First-principles data

Task: estimate the r2SCAN result for monoclinic Y₂C₂S [C2/m].
Answer: volume 17 Å³ per atom

Q: What does HSE06+D3 give for BaZnAsH [P-3m1]?
A: The volume is 20 Å³ per atom.

Q: What does r2SCAN give for LiHBrCl [Pmn21]?
A: The volume is 19 Å³ per atom.

Q: What does r2SCAN+rVV10 give for tetragonal AuCsBrCl₂ [I4/mmm]?
A: The volume is 31 Å³ per atom.

Q: What does PBE give for Ta5Mo2Re [P4/mmm]?
A: The volume is 17 Å³ per atom.

Task: estimate the r2SCAN+rVV10 result for Sr2Pt [R-3m].
Answer: volume 38 Å³ per atom

Q: What does r2SCAN give for cubic Ga₈Cu₃Mo₂ [I-43d]?
A: The volume is 16 Å³ per atom.

Q: What does r2SCAN+rVV10 give for monoclinic Bi₂Na₄Te [C2/m]?
A: The volume is 30 Å³ per atom.

Task: estimate the r2SCAN result for tetragonal MgLi₂GeSe₄ [I-4].
Answer: volume 24 Å³ per atom

Q: What does r2SCAN give for rhombohedral ordered NaTa₀.₅Nb₀.₅O₃ [R3]?
A: The volume is 13 Å³ per atom.

Task: estimate the r2SCAN result for NaAl(SO4)2 [P-4].
Answer: volume 14 Å³ per atom

Experimentally, Ag3VO4 (C2/c) has a volume of 14.55 Å³/atom (153 K, diffraction).
Task: estimate the r2SCAN result for orthorhombic silver orthovanadate (Ag₃VO₄) [Pmn2₁].
Answer: volume 15 Å³ per atom